DFT results

crystal; symmetry; system; method; remark; theoretical band gap [eV]; lab value
Ir₂Mn₅Zn; Amm2, orthorhombic; -; LAK; -; 0.00; -
HfZrO4; Pmmn; -; PBE0@PBE; -; 6.95; -
SnSi2C3; Cmc21; -; LDA; -; 2.38; -
LiAsO₂; P4mm, tetragonal; on the lattice of LiSbO2; HSE06@PBE; -; 2.19; -
Co₃Mn; Pm3̄m, cubic; on the lattice of IrCo3; GGA-PBE; -; 0.00; -
Ti₂PbCaO₆; I4̄2m, tetragonal; -; GGA-PBEsol; -; 1.84; -
K₃SbTe₄; R3c, rhombohedral; -0.8% uniaxial strain along [11-20]; GGA-PBE; -; 0.40; -
NbTaN₂; Imm2, orthorhombic; -; rev-vdW-DF2; -; 0.00; -
Ge3Si3N8; Pm; -3% biaxial strain in the (001) plane, other dimensions held; HSE06@PBE; -; 5.08; -
Sn₃HfS₈; R3̄m, rhombohedral; -; GGA-PBE; -; 0.72; -
ZnCd₂MgTe₄; Pm, monoclinic; at 4.5 GPa; PBE0@PBE; -; 2.77; -
ZnCdS₂; P3m1, trigonal; on the lattice of CdZnSe2; GGA-PBEsol; -; 0.96; -
SnGeS2; Pmn21; -; PBEsol0; -; 2.04; -
InBP₂; R3m, rhombohedral; +1.2% biaxial strain in the (0001) plane; rev-vdW-DF2; doubtful: so small a gap may close between the k-points; 0.04; -
GeSi₇; Cm, monoclinic; -; HSE06; -; 1.11; -
Al6P3AsSb2; Pm; on the lattice of Ga6P3AsSb2; GGA-PBE; -; 0.64; -
Ge2BiSb3Te8; Pm; -0.8% biaxial strain in the (001) plane; rev-vdW-DF2; -; 0.22; -
MgSn2O3; -; sheet, +1% uniaxial strain along a shortest lattice vector; LDA; -; 2.28; -
PtPd₂Fe; Fmmm, orthorhombic; spins alternating (001) planes; BLYP; -; 0.00; -
Sn₂PbBaO₆; Pmm2, orthorhombic; -; GGA-PBEsol; doubtful; 0.96; -
RbAu; Pm-3m; on the lattice of CsAu; HSE06; -; 0.84; -
Mo₃WSe₈; Pmm2, orthorhombic; +1.5% biaxial strain in the (010) plane, other dimensions held; optB88-vdW; -; 0.79; -
WMoTe4; -; sheet, +1.2% biaxial strain in its plane; GGA-PBEsol; -; 1.09; -
fluorite-type BaCl₂; -; +1.5% uniaxial strain along [001], other dimensions held; GGA-PBEsol; -; 5.43; -
Zn₂HgCdTe₄; Cm, monoclinic; +1% uniaxial strain along [010]; PBE+D3(BJ); -; 0.36; -
Fe7Ni; Im-3m; +1.6% biaxial strain in the (111) plane; LDA; -; 0.00; -
WC-type NbN; -; -4.5% biaxial strain in the (0001) plane, other dimensions held; LAK; -; 0.00; unstrained NbN (Fm-3m): band gap 0 eV (a metal, no gap)
CuSr₂O₂Br₂; I4/mmm, tetragonal; -; LAK; -; 0.00; -
PtS; P4₂/mmc, tetragonal; +3.6% shear strain between [110] and [001]; HSE06@PBE; -; 1.56; unstrained PtS (tetragonal, B17, P42/mmc): optical gap 0.8 eV (polycrystal)
Nb₂TiHfSi₄; Pm, monoclinic; +1.5% biaxial strain in the (100) plane; r²SCAN; -; 0.00; -
RbCl; Pm3̄m, cubic; +1% biaxial strain in the (110) plane, other dimensions held; GW (G0W0 from LDA); -; 7.64; unstrained RbCl (NaCl type, Fm-3m): band gap 8.2 eV
TiW6; Fmmm; +2.4% biaxial strain in the (001) plane; GGA-PBEsol; -; 0.00; -